DFT results

We ran MACE-MPA-0 (machine-learned potential) on Co5Pd3SiGe3 (P3m1, no. 156) and found that its bulk elastic modulus is 160 GPa.
We ran MACE-MPA-0+D3(BJ) (machine-learned potential) on Sb2SSeI2 (Pmn2_1, no. 31) and found that its bulk elastic modulus is 23 GPa.
We ran MACE-MPA-0 (machine-learned potential) on MgZnO2 (R-3m) and found that its bulk elastic modulus is 161 GPa.
We ran rSCAN on L12 TiPd3 and found that its bulk elastic modulus is 201 GPa.
When CdTiH3F3 (Pmmm, no. 47) is calculated with SevenNet-l3i5 (machine-learned potential) (remark: doubtful: it relaxed to a cell whose proportions differ from the given one's by over 8%), the bulk elastic modulus is 28 GPa.
We ran optB88-vdW on CuAg (Pm-3m, no. 221) and found that its bulk elastic modulus is 116 GPa.
When Ru3Ir2NiCu2 (C222) is calculated with PET-OMat-S (machine-learned potential), the bulk elastic modulus is 241 GPa.
When Al5C3As (P63mc) is calculated with PET-MAD-S 1.6 (machine-learned potential), the bulk elastic modulus is 124 GPa.
We ran PET-OMat-S (machine-learned potential) on Hf3NbFe8 (P3m1, no. 156) and found that its bulk elastic modulus is 112 GPa.
When Ga5AlP5Sb (P3m1, no. 156) (keeping the Ga5AlAs5Sb lattice) is calculated with PET-OMat-S (machine-learned potential), the bulk elastic modulus is 40 GPa.
We ran SevenNet-l3i5 (machine-learned potential) on Pd3Cu3Si2 (Pmmm, no. 47) and found that its bulk elastic modulus is 156 GPa.
When α-BeSO4 is calculated with r2SCAN meta-GGA, the bulk elastic modulus is 36 GPa.
When Zn3SeTe2 (I-4m2, no. 119) is calculated with Stillinger-Weber (force field), the bulk elastic modulus is 67 GPa.
Experimentally, Cu (Fm-3m) has a bulk modulus of 138 GPa (293 K, 99.9% purity). When fcc Cu is calculated with DFT-LDA, the bulk elastic modulus is 202 GPa.
We ran PBE+D4 on CuPt-ordered In2PAs (R3m) and found that its bulk elastic modulus is 58 GPa.
We ran MACE-MPA-0+D3(BJ) (machine-learned potential) on Sn2Ge3SiN8 (C2, no. 5) and found that its bulk elastic modulus is 177 GPa.
We ran PET-MAD-S 1.6 (machine-learned potential) on AgSrN (P42/mmc) and found that its bulk elastic modulus is 74 GPa.
Experimentally, unstrained InN (Fm-3m) has a bulk modulus of 170 GPa. We ran MACE-MPA-0 (machine-learned potential) on rock-salt InN (Fm-3m) (on the lattice of ScN) and found that its bulk elastic modulus is 321 GPa.
When CsInS2 (I4/mcm) is calculated with DFT (PBEsol), the bulk elastic modulus is 24 GPa.
When Ga3In2N5 (R-3m, no. 166) is calculated with MACE-MPA-0 (machine-learned potential), the bulk elastic modulus is 188 GPa.
When TaSiC2 (R3m, no. 160) (keeping the TiSiC2 lattice) is calculated with PET-OMat-S (machine-learned potential), the bulk elastic modulus is 226 GPa.
When Al4Te2SeS (P3m1, no. 156) is calculated with PET-OMat-S+D3(BJ) (machine-learned potential), the bulk elastic modulus is 27 GPa.
As measured, NbAs (tetragonal, I41md) has a bulk modulus of 180 GPa (high-pressure XRD). We ran DFT (PBE) on NbAs (I41md) (on the lattice of NbP) and found that its bulk elastic modulus is 246 GPa.
In experiments on Ag (Fm-3m), the bulk modulus is 100.7 GPa (300 K). When fcc Ag is calculated with DFT (PBE), the bulk elastic modulus is 91 GPa.
We ran SevenNet-l3i5 (machine-learned potential) on IrCo2NiAl4 (Pmm2, no. 25) and found that its bulk elastic modulus is 194 GPa.
We ran DFT (PBEsol) on CsBaBr3 (Pnma) and found that its bulk elastic modulus is 15 GPa.
When HfZr3N4 (Cmmm, no. 65) is calculated with DFT (PBEsol), the bulk elastic modulus is 274 GPa.
When IrCu2Ni (P3m1, no. 156) is calculated with MACE-MPA-0 (machine-learned potential), the bulk elastic modulus is 194 GPa.
When marcasite-type RuSb2 is calculated with DFT (PBE), the bulk elastic modulus is 116 GPa.
We ran SevenNet-0 (machine-learned potential) on CsCl-type LaIn (Pm-3m, no. 221) and found that its bulk elastic modulus is 45 GPa.
We ran MACE-MPA-0 (machine-learned potential) on Mg2SeTe (R3m) and found that its bulk elastic modulus is 43 GPa.
When Ga2AlNP2 (P3m1, no. 156) is calculated with MACE-MPA-0 (machine-learned potential), the bulk elastic modulus is 89 GPa.